When CsAsF4 (C2) is calculated with MS0, the average volume per atom is 21.5 Å³/atom. Experimentally, CsAsF4 (P21) has a volume of 21.10 Å³/atom (diffraction).
We ran revPBE0+SOC on Al2Ga2PSb2As (C2) and found that its average volume per atom is 25.4 Å³/atom.
When Zn2CdMgS4 (Cm) ((001) in-plane biaxial strain of +2.4%) is calculated with r2SCAN, the average volume per atom is 22.1 Å³/atom.
When PbNiRhCd (F-43m) is calculated with r2SCAN, the average volume per atom is 16.6 Å³/atom.